Simulation summary

Compound  Symmetry  Case  Functional  Remark  Result  experiment
tetragonal LiPd2Tl  I4/mmm  -  PBEsol  -  density of states N(E) averaged over approximately E_F ± 0.2 eV 0.255 states/eV per atom; mean magnitude of the group velocity on the Fermi surface 9.635 10⁵ m/s  -
orthorhombic CoNi4Si10  Immm  -  PW91  -  volume 13.5 Å^3/atom  -
trigonal GeSiCSn  P3m1  -  rev-vdW-DF2  -  E_form 0.49 eV per atom  -
cubic SrFCl  F-43m  -  LDA  -  lattice parameter along the a axis 6.346 Å; density 3.692 g/cc; average distance from each atom to its closest neighbor 2.748 Å  -
theta-aluminum oxide  -  (001)-plane biaxial strain: -1%  PBE+D3  -  calculated electronic band gap 4.71 eV  unstrained Al2O3 (θ, C2/m): band gap 7.4 eV
tetragonal YbNi2SiGe  I4mm  -  r²SCAN  doubtful: it includes the strain energy of another functional's geometry  E_form -0.70 eV per atom  -
YNaOS  P3m1  -  PBEsol  -  density 2.666 g/cc; average distance from each atom to its closest neighbor 2.265 Å; lattice parameter along the a axis 4.247 Å; unit-cell parameter c 6.379 Å; mean distance d_avg of the 2 nearest atoms from the Na site 2.540 Å  -
CsCl-type MgRh  Pm-3m  -  PBE  -  calculated electronic band gap 0.00 eV  -
Sc2GaN3  P-3m1  -1.5% biaxial strain in the (0001) plane  HSE06  -  calculated direct band gap 3.092 eV  -
Ca4V2O7  Cmce  -  PBE+U  -  calculated k-mesh bandgap (can be wider than the actual bandgap, values under 0.1 eV given as 0) 1.16 eV  -
CuTeMoO6  -  freestanding sheet  r²SCAN  -  highest spin moment of any atom 0.698 Bohr magnetons  -
tetragonal tungsten digermanide  I4/mmm  -  PBE  -  volume 15.6 Å^3/atom  -
rhombohedral GaAl3As3Sb  R3m  -  r²SCAN  -  v_t (polycrystal) 3.122 km/s; θ_D from the mean sound velocity 355.6 K  -
gallium(III) phosphide  -  -  RPBE+D3  -  volume 21.1 Å^3/atom  volume 20.24 Å³/atom (diffraction)
monoclinic In8P3As5  Pm  (001)-plane biaxial strain: +1%  PBEsol+D3  doubtful: the gap is so narrow that the bands may be crossed or inverted  calculated direct band gap 0.035 eV  -
gray antimony (Sb)  -  input structure in space group R-3m  PBE+D3(BJ)  -  Hill shear modulus 30.20 GPa; polycrystalline Young's modulus (Hill) 74.00 GPa; elastic stiffness constant C11 101.8 GPa; elastic stiffness constant C12 26.17 GPa; elastic stiffness constant C13 28.08 GPa; elastic stiffness constant C33 53.22 GPa  shear modulus 20 GPa (trigonal), Young's modulus 79 GPa, C11 101.3 GPa (single crystal, 295 K), C12 34.5 GPa (single crystal, 295 K), C13 27 GPa (trigonal, single crystal, 298 K), C33 42.7 GPa (trigonal, single crystal, 298 K, adiabatic)
trigonal Hg2SSe  P3m1  -  PBEsol  doubtful  elastic stiffness constant C44 12.27 GPa; VRH Poisson's ratio 0.383; polycrystalline P-wave velocity 3.064 km/s; v_t (polycrystal) 1.335 km/s; θ_D from the mean sound velocity 149.1 K  -
monoclinic AgAuB4C4  P2/m  -  rSCAN  -  density of states N(E) averaged over approximately E_F ± 0.2 eV 0.227 states/eV per atom  -
B3V3N8  P-6  -  PET-OMAD-S (machine-learned potential)  -  volume 9.5 Å^3/atom  -
monoclinic CdHgZn2S4  Cm  (100)-plane biaxial strain: -1%  PBEsol  -  effective mass of electrons 0.11 m0  -
LiAgTaNbO6  R3  -1% uniaxial strain along [1-100]  PBE  -  effective mass of electrons 1.18 m0  -
orthorhombic PbCdTe2  Imma  -  PET-MAD-S 1.6 (machine-learned potential)  -  volume 31.6 Å^3/atom  -
TiCoNiSi6  P3m1  -1% uniaxial strain along [11-20]  PET-OMat-S (machine-learned potential)  -  volume 14.2 Å^3/atom  -
hexagonal Mn4BAs2  P-62m  -  PBE  -  lattice parameter along the a axis 9.700 Å; unit-cell parameter c 3.220 Å  -